Calculations on Sr2IrPt3Ge4 (C222, orthorhombic) with vdW-DF2 yield a density of states within about 0.4 eV of the Fermi level of 0.470 states/eV per atom.
Calculations on NaLi2Ca6N3Te3 (C2/m, monoclinic) with GGA-PBEsol (remark: doubtful: the gap is so narrow that the bands may be inverted) yield a hole mass (harmonic mean over directions) of 0.335 m_e.
With r2SCAN+D3(BJ), we obtain for the (110) Zr4CN3 surface (P4/mmm, tetragonal) (6.9 Å film) a surface energy of 1.92 J/m².
With DFT-LDA, we obtain for Mg_Ag^{0} in MgAgF4 (P21/c, monoclinic) (24-atom cell, from the pure elements) (remark: doubtful: it includes the strain energy of another functional's geometry) a formation energy of -7.09 eV.
Calculations on Y_La in LaNiCu2 (P63/mmc, hexagonal) (12.5% Y) with optPBE-vdW yield a density of states within about 0.4 eV of the Fermi level of 0.733 states/eV per atom.
Calculations on an ultrathin sheet of W2S3Te (C2/m, monoclinic) (1 layer) with HSE06+D3(BJ) (remark: doubtful: it includes the strain energy of another functional's geometry) yield a formation energy of -0.60 eV per atom.
Calculations on the (001) LaCrF6 surface (Fm-3m, cubic) (12.6 Å film) with HSE06 hybrid DFT yield a largest spin moment on one atom of 2.573 μB.
Calculations on Ga4Al2As3P3 (C2) with GGA-PBEsol (remark: doubtful) yield a mean electronic relative permittivity of 10.89 and a long-wavelength refractive index (mean over directions) of 3.300.
Calculations on the (110) surface of Ga2GeSe (I-42d) (4.0 Å film) with HISS yield a calculated smallest direct gap of 2.228 eV.
Calculations on Pd7CuAu (Cm, monoclinic) with HSE06 hybrid DFT yield a density of states within about 0.4 eV of the Fermi level of 0.763 states/eV per atom.
With BEEF-vdW, we obtain for the (100) CdZn4SeTe4 surface (Imm2, orthorhombic) (4.3 Å film) (remark: doubtful: it includes the strain energy of another functional's geometry) a surface energy of 0.23 J/m².
In the lab, WS2 (layered van der Waals crystal, P63/mmc) shows a band gap of 1.4 eV (300 K, ionic liquid-gated ambipolar transistor transfer curves). Calculations on Sn_S in tungstenite (tungsten(IV) sulfide) (P63/mmc, hexagonal) (1 in 16) with PBE0-1/3 (remark: doubtful) yield a calculated widest gap near the Fermi level of 1.317 eV.
With HISS, we obtain for the (100) surface of In3GaAlSb5 (Imm2) (9.0 Å film) an ionization potential of 5.15 eV.
Calculations on Ti4PdS8 (I-4m2, tetragonal) with TM (remark: doubtful: it includes the strain energy of another functional's geometry) yield a formation energy of -1.26 eV per atom.
Calculations on Li_Si^{0} in Li2BaSiTe4 (I-42m, tetragonal) (32-atom cell, from the pure elements) with DFT-LDA (remark: doubtful: it includes the strain energy of another functional's geometry) yield a formation energy of 1.69 eV.
With BEEF-vdW, we obtain for the (11-20) TiCo2P2 surface (P-3m1, trigonal) (7.2 Å film) (remark: doubtful: it includes the strain energy of another functional's geometry) a surface energy of 1.91 J/m².
Calculations on the (101) Mg3Au2In surface (P4/mmm, tetragonal) (9.4 Å film) with GGA-PBEsol (remark: doubtful) yield a density of states within about 0.2 eV of the Fermi level of 0.353 states/eV per atom.
With HSE06 hybrid DFT, we obtain for the (11-20) surface of CsCoF3 (P63/mmc) (12.5 Å film) (remark: doubtful: the reference from which the result counts may be unsound) a surface energy of 0.10 J/m².
With r2SCAN meta-GGA, we obtain for a neutral Co-on-Mg antisite (next to 12 Co, 3 Mg and 1 Nb) in Mg3NbCo8 (P3m1) (36-atom cell) a mean outward shift of the defect site's first shell of neighbours of -0.039 Å and a largest shift of a host atom of 0.140 Å.
Calculations on the (010) Y2PdGe surface (Amm2, orthorhombic) (7.7 Å film) with GGA-PBEsol yield a surface energy of 1.44 J/m².
With r2SCAN meta-GGA, we obtain for Cu_Fe in TiNbFe4 (F-43m, cubic) (1 in 16) (remark: doubtful) a density of states within about 0.4 eV of the Fermi level of 0.913 states/eV per atom, a spin polarisation near the Fermi level of -4.14 %, a net spin moment of the cell of 25.46 μB and a largest spin moment on one atom of 2.432 μB.
Calculations on the (110) Hf5CN4 surface (C2/m, monoclinic) (9.1 Å film) with GGA-PBEsol yield a calculated band gap of 0.00 eV.
Calculations on Si_Sn in NiAs-type SnCu (1 in 16) with BEEF-vdW yield a density of states within about 0.4 eV of the Fermi level of 0.374 states/eV per atom.
With GGA-PBEsol, we obtain for the (11-20) Mg6Ir2Ag surface (P-3m1, trigonal) (9.1 Å film) a density of states within about 0.2 eV of the Fermi level of 0.471 states/eV per atom.